First-principles data

Formula & Symmetry & System & Theory & Remark & Result & experiment \\
\hline
ordered Zr$_{0.5}$Ti$_{0.5}$Si$_{2}$ & No. 2 & shear strain of +1.5% between the [100] and [010] directions & N12-SX & - & density of states N(E) averaged over approximately E$_{F}$ ± 0.4 eV 0.211 states/eV per atom & - \\
BiCl$_{6}$Li$_{2}$Tl & No. 148 & at 2 GPa & HSE06 & - & relative change in volume ΔV/V$_{0}$ -9.526 % & - \\
TaMoCo3Ni3 & Amm2 & - & HSE06 & - & mean atomic volume 11.4 Å³/atom & - \\
Cu$_{9}$Mn$_{2}$Sb & No. 123 & - & r2SCAN & - & density of states N(E) averaged over approximately E$_{F}$ ± 0.4 eV 0.337 states/eV per atom; spin polarization near the Fermi level -26.72 %; maximum local spin moment 3.975 μ_B & - \\
Li$_{2}$SiTe$_{4}$Zn & No. 1 & - & SevenNet-0 (machine-learned potential) & - & bulk elastic modulus 17 GPa & - \\
ClSSc & No. 59 & - & optPBE-vdW & - & calculated min. direct gap 2.038 eV & - \\
LiCoO2 (lithium cobalt oxide) & P63/mmc, no. 194 & - & r2SCAN & - & mean atomic volume 8.2 Å³/atom & LiCoO2 (R-3m): volume = 8.04 Å³/atom (298 K, diffraction) \\
LaZnGa & Ima2 & - & rMS-RPBEl & - & density of states N(E) averaged over approximately E$_{F}$ ± 0.2 eV 0.459 states/eV per atom & - \\
NiSi$_{2}$ & No. 225 & (001) biaxial strain, ε$_{∥}$ = +1.5%, ε$_{⊥}$ = 0 & r2SCAN & - & ⟨d$_{NN}$⟩ 2.355 angstrom; minimum distance from Ni to its nearest neighbors 2.355 angstrom; first-shell Ni bond distance (max.) 2.355 angstrom & - \\
monoclinic Ge$_{2}$In$_{2}$O$_{7}$ & - & - & HSE06 & - & calculated min. direct gap 3.901 eV & band gap = 4.43 eV \\
CaO$_{2}$Zn & No. 59 & - & PBEsol & - & mean atomic volume 11.6 Å³/atom & - \\
C$_{6}$H$_{16}$O$_{4}$P$_{2}$ & No. 2 & at 2 GPa & HSE06+D3 & - & calculated band gap 4.61 eV & - \\
Ni$_{7}$Ta & No. 187 & - & r2SCAN & doubtful: the average over energy may be far from the value at the Fermi level itself, and can even change the other way & density of states N(E) averaged over approximately E$_{F}$ ± 0.2 eV 1.413 states/eV per atom & - \\
Hf$_{3}$Pt & No. 63 & lattice parameters set to Hf$_{3}$Co values & PBEsol & - & calculated band gap 0.00 eV & - \\
GePt$_{5}$ & No. 12 & - & MACE-MPA-0 (machine-learned potential) & - & mean atomic volume 15.7 Å³/atom & - \\
Y2BiC2 & I4/mmm & - & MACE-MPA-0 (machine-learned potential) & - & formation energy per atom 0.25 eV atom⁻¹ & - \\